SG4 run on Al4Zr2C5 (R-3m, #166), arsenic dopant on an aluminum site (site 2 of 2), 1/12 substitution finished: DOS within ~0.4 eV of EF = 0.114 states/eV per atom
PBEsol run on CuPtF6 (10-10) surface (R-3, #148), 5.8-Å-thick slab finished: magnetic moment = 0.1 μ_B/atom
HSE06 run on Mn2TiS4 (010) surface (C2/m, #12), 8.2-Å-thick slab finished: calculated E_gap = 0.0 eV
r2SCAN+D3(BJ)-ATM run on RuPdAs (F-43m, #216), germanium dopant on an arsenic site, 1/16 substitution finished: substitutional energy = 0.1 eV
HSEsol run on Ti3Cu2 (101) surface (I4/mmm, #139), 12.0-Å-thick slab finished: work function φ = 3.7 eV
r2SCAN+D3(BJ)-ATM+SOC run on ordered WS1.4Se0.6 (Cm, #8), atomically thin sheet, 1L finished: calculated lowest direct band-gap energy E_dir = 1.605 eV; vs experiment: WS1.4Se0.6 (alloy, P63/mmc): optical gap 1.81 eV (1 layer, micro-photoluminescence peak)
r2SCAN run on Sc2Ag6As4O15N (Cm, #8) finished: maximum site-projected spin moment = 0.632 Bohr magnetons
HSE06 run on ordered W0.25Mo0.75P1.5As0.5 (Cm, #8), tin dopant on a phosphorus site (site 2 of 6), 1/18 substitution finished: substitutional energy = 2.6 eV